How well do first-principles methods describe corundum-type Mg4Ta2O9 (P-3c1)?

Volume
- calculated, PBE: 11.1 Å³/atom
- calculated, LDA: 10.43 Å³/atom
- calculated, HSEsol: 10.55 Å³/atom
- calculated, revPBE+D3: 10.82 Å³/atom
- calculated, PBE0: 10.76 Å³/atom
- calculated, PET-OMat-S (machine-learned potential): 11.11 Å³/atom
- calculated, r2SCAN: 10.74 Å³/atom
- calculated, B3LYP: 10.98 Å³/atom
- calculated, HSE06: 10.76 Å³/atom
- calculated, rVV10: 11.13 Å³/atom
- calculated, PBEsol: 10.77 Å³/atom
- calculated, HSE06+D3: 10.48 Å³/atom
- calculated, PET-MAD-S 1.6 (machine-learned potential): 10.74 Å³/atom
- calculated, RPBE: 11.41 Å³/atom
- expt.: 10.82 Å³/atom (diffraction)

Lattice constant c
- calculated, PBE: 14.17 Å
- calculated, LDA: 13.86 Å
- calculated, HSEsol: 13.92 Å
- calculated, PBE0: 14.03 Å
- calculated, revTPSS: 14.05 Å
- calculated, r2SCAN: 14.03 Å
- calculated, BLYP: 14.31 Å
- calculated, HSE06+D3: 13.89 Å
- calculated, PBEsol: 14.01 Å
- calculated, rev-vdW-DF2: 14.09 Å
- calculated, r²SCAN0: 13.95 Å
- calculated, HSE06: 14.03 Å
- calculated, r²SCAN+D3: 13.97 Å
- calculated, r²SCANh: 13.99 Å
- expt.: 14.046 Å (diffraction)
- expt.: 14.043 Å

Lattice constant a
- calculated, r2SCAN: 5.151 Å
- calculated, r²SCAN+D4: 5.145 Å
- calculated, PBE0: 5.156 Å
- calculated, HSEsol: 5.125 Å
- calculated, PBEsol: 5.159 Å
- calculated, PBE+D3: 5.17 Å
- calculated, vdW-DF-cx: 5.177 Å
- calculated, rev-vdW-DF2: 5.181 Å
- calculated, LDA: 5.104 Å
- calculated, RPBE: 5.255 Å
- calculated, HSE06: 5.153 Å
- calculated, PBE: 5.207 Å
- calculated, BEEF-vdW: 5.223 Å
- calculated, AM05: 5.171 Å
- expt.: 5.163 Å (single crystal, single-crystal X-ray diffraction)
- expt.: 5.165 Å (diffraction)
- expt.: 5.161 Å

Static dielectric constant
- calculated, PBEsol: 12.21
- calculated, revPBE+D3: 12.3
- calculated, HSE06: 12.1
- calculated, r²SCAN+D3: 11.6
- calculated, HSEsol: 11.6
- calculated, PBE: 13.3
- calculated, PBE+D3: 12.5
- calculated, PBE0: 12
- calculated, HSE06+D3: 11.3
- calculated, BLYP: 13.8
- calculated, r²SCAN+D4: 11.8
- calculated, revPBE: 13.8
- calculated, LDA: 12
- calculated, r2SCAN: 11.9
- expt.: 11.5 (powder, microwave dielectric measurement)

Highest zone-center phonon (calculated without LO-TO splitting)
- calculated, HSE06: 830 cm⁻¹
- calculated, r2SCAN: 818 cm⁻¹
- calculated, vdW-DF-cx: 799 cm⁻¹
- calculated, MS2: 820 cm⁻¹
- calculated, PBEsol: 801 cm⁻¹
- calculated, PBE0: 830 cm⁻¹
- calculated, BLYP: 776 cm⁻¹
- calculated, r²SCAN+D4: 822 cm⁻¹
- calculated, rev-vdW-DF2: 799 cm⁻¹
- calculated, LDA: 819 cm⁻¹
- calculated, PBEsol, harmonic, on the crystal relaxed again in that: 801 cm⁻¹
- calculated, PBE: 786 cm⁻¹
- calculated, vdW-DF3-opt2: 800 cm⁻¹
- calculated, PET-OMAD, harmonic, on a structure that the potential relaxed and DFT didn't: 803 cm⁻¹
- expt.: 823 cm⁻¹ (powder, 84 K, Raman scattering)